r2SCAN run on AgP3H6 (space group I2_12_12_1, no. 24) finished: formation energy = 0.00 eV per atom
r2SCAN run on CaCu2O4 (space group I4_1/a, no. 88) finished: density = 5.02 g/cm³, energy above competing phases = -76 meV/atom, cohesive energy = 4.54 eV/atom
HSE06 run on CaMgRhH5 (space group Imm2, no. 44) finished: calculated least direct gap = 1.92 eV
PBE run on HgPtF6 (space group R-3, no. 148) finished: formation energy = -1.40 eV per atom
r2SCAN+rVV10 run on Cu2PdCl6 (space group C2/m) finished: volume = 22.1 Å³ per atom
PBE+U run on LiCrVO3 (space group C2/m) finished: calculated least direct gap = 1.40 eV
r2SCAN+rVV10 run on BaGeN2 (space group Cmce, no. 64) finished: magnetic moment = 0.00 μB per atom
r2SCAN run on Mn4Fe3ZnC2 (space group P4/mmm, no. 123) finished: magnetic moment = 2.06 μB per atom
HSEsol run on NaAlTe2 (space group Pna2_1, no. 33) finished: calculated band gap = 3.23 eV
HSE06 run on KReO4 (space group I4_1/a, no. 88) finished: volume = 17.8 Å³ per atom; vs expt.: volume = 16.92 Å³/atom (diffraction)
r2SCAN run on MgMn6Sn6 (space group P6/mmm) finished: density = 6.97 g/cm³, energy above competing phases = 37 meV/atom, cohesive energy = 3.17 eV/atom, states at Fermi level = 0.50 per eV per atom
PBE run on Re2O5 (space group C2/c) finished: formation energy = -1.51 eV per atom
r2SCAN+U run on CoSbF8 (space group P-1, no. 2) finished: formation energy = -2.29 eV per atom
PBE run on Zn2Au2Cr3O12 (space group C2, no. 5) finished: magnetic moment = 0.00 μB per atom
PBE run on NaMnO2 (space group P2_1/c, no. 14) finished: largest atomic moment = 3.09 μB, magnetisation = 0.00 T, lead of parallel spins over the best other order = -71 meV per magnetic atom; vs expt.: NaMnO2 (C2/m): ordered moment = 2.92 μB (for Mn, neutron powder diffraction)
r2SCAN+D4 run on SbP6Se3 (space group P1, no. 1) finished: calculated least direct gap = 1.76 eV
r2SCAN+rVV10 run on ScBeSiH (space group P3m1, no. 156) finished: formation energy = -0.55 eV per atom
r2SCAN+U run on K6Ni5Mn6O23 (space group P-1, no. 2) finished: volume = 12.6 Å³ per atom
HSE06 run on LuAuS2 (space group R-3m) finished: calculated band gap = 2.71 eV
PBEsol run on LaRh3Ga2 (space group P6/mmm) finished: formation energy = -0.80 eV per atom
r2SCAN run on Mn3SbTe2 (space group Cmcm, no. 63) finished: volume = 23.5 Å³ per atom
HSEsol run on LiGaSiS4 (space group I-4, no. 82) finished: volume = 20.7 Å³ per atom
r2SCAN run on K2Cr3As3 (space group Pm, no. 6) finished: largest atomic moment = 2.98 μB, magnetisation = 0.00 T, size of the spin polarisation at Fermi level = 3 %
PBE run on LiPdGaF6 (space group P-31c, no. 163) finished: density = 4.58 g/cm³, energy above competing phases = 16 meV/atom, cohesive energy = 3.84 eV/atom